Calculated properties

Task: estimate the HSEsol result for cubic thallium manganese chloride.
Answer: lattice constant a 4.963 Å
In experiments on it, a = 5.004 Å (G0, cubic perovskite, 300 K).

Q: What does r2SCAN+D3 give for CsCl-type TmCd (Pm-3m, cubic)?
A: The lattice constant a is 3.644 Å.
Experiment gives it a = 3.645 Å (diffraction).

Q: What does HSE06+D3 give for distorted inverse spinel lithium copper vanadate?
A: The lattice constant a is 5.594 Å, the lattice constant b is 5.717 Å and the lattice constant c is 8.605 Å.
In experiments on it, a = 5.652, b = 5.81, c = 8.75 Å (diffraction, on the paper's own axes).

Q: What does r2SCANh give for cesium bismuth telluride (C2/m, monoclinic)?
A: The lattice constant a is 52.445 Å, the lattice constant b is 4.414 Å, the lattice constant c is 14.736 Å and the cell angle β is 100.58 degrees.
As measured, it has a = 51.92, b = 4.402, c = 14.512 Å (single crystal, 293 K, single-crystal X-ray diffraction, on the paper's own axes).

Q: What does rev-vdW-DF2 give for tungsten (Im-3m, cubic)?
A: The lattice constant a is 3.168 Å.
When it is measured, a = 3.158 Å (bcc, 298 K).

Task: estimate the HSE06 result for rock-salt scandium nitride.
Answer: lattice constant a 4.489 Å
In experiments on it, a = 4.505 Å (NaCl type).

Task: estimate the rev-vdW-DF2 result for CaZn2P2 (P-3m1, trigonal).
Answer: lattice constant a 4.019 Å and lattice constant c 6.774 Å
In the lab, CaZn2P2 (P-3m1) shows a = 4.038, c = 6.836 Å (trigonal P-3m1 Zintl phase, powder X-ray diffraction refinement).

Q: What does rVV10 give for Pb2V2O5(SeO3)2 (P-1, triclinic)?
A: The lattice constant a is 6.889 Å, the lattice constant b is 7.247 Å, the lattice constant c is 9.939 Å, the cell angle α is 96.79 degrees, the cell angle β is 92.73 degrees and the cell angle γ is 95.17 degrees.

Task: estimate the optB88-vdW result for Bi2Ge3O9 (P63/m, hexagonal).
Answer: lattice constant a 7.009 Å and lattice constant c 10.003 Å
In experiments on it, a = 7.006, c = 9.786 Å (diffraction).

Task: estimate the vdW-DF3-opt2 result for L12 TmIn3.
Answer: lattice constant a 4.571 Å
Experiment gives it a = 4.549 Å (diffraction).

Task: estimate the r2SCAN-L result for CdSb-type zinc monoarsenide.
Answer: lattice constant a 5.717 Å, lattice constant b 7.240 Å and lattice constant c 7.570 Å
Experimentally, it has a = 5.673, b = 7.275, c = 7.557 Å (300 K, diffraction, on the paper's own axes).

Task: estimate the rVV10 result for Be (P63/mmc).
Answer: lattice constant a 2.252 Å and lattice constant c 3.554 Å
In experiments on Be (P63/mmc), a = 2.286, c = 3.583 Å (hcp, 291 K).